First-principles data

PbSnSeTe (R3m), (11-20) surface, 8.8 Å film
functional: DFT-LDA
ionization energy: 4.86 eV

Hf₆Se₁₀TeS, nanosheet
functional: GGA-PBEsol
ionization energy: 5.51 eV

TiSiO₄ (#65), (100) surface plane, 12.6 Å thick
functional: BLYP
ionization energy: 7.31 eV

AgBiS (#62), (010) surface plane, 4.4 Å thick
functional: GGA-PBE
ionization energy: 5.05 eV

CaCdF4 (Pmmn), (100) surface, 5.8 Å film
functional: PBEsol+D3
ionization energy: 6.56 eV

CdZnCl₂Br₂ (#8), nanosheet, 2L
functional: SCAN
ionization energy: 7.55 eV

wurtzite CdSe, (101̄0) surface plane, 11.4 Å thick
functional: DFT-LDA
ionization energy: 5.98 eV
experimental value: CdSe (P63mc): ionisation energy 6.62 eV (photoemission)

Cd2PCl (P3m1), (11-20) surface, 6.4 Å film
functional: HSE03
ionization energy: 5.68 eV

HfZrO₄ (#4), (100) surface plane, 5.0 Å thick
functional: GGA-PBE
ionization energy: 7.40 eV

MoPBr, nanosheet
functional: GGA-PBE
remark: doubtful
ionization energy: 3.48 eV

InS (#160), nanosheet, 4L
functional: vdW-DF-cx
remark: doubtful
ionization energy: 5.98 eV

wurtzite ZnSe (P63mc), (10-10) surface, 3.5 Å film
functional: GGA-PBEsol
ionization energy: 5.71 eV
experimental value: ZnSe (F-43m): ionisation energy 6.7 eV (approximate)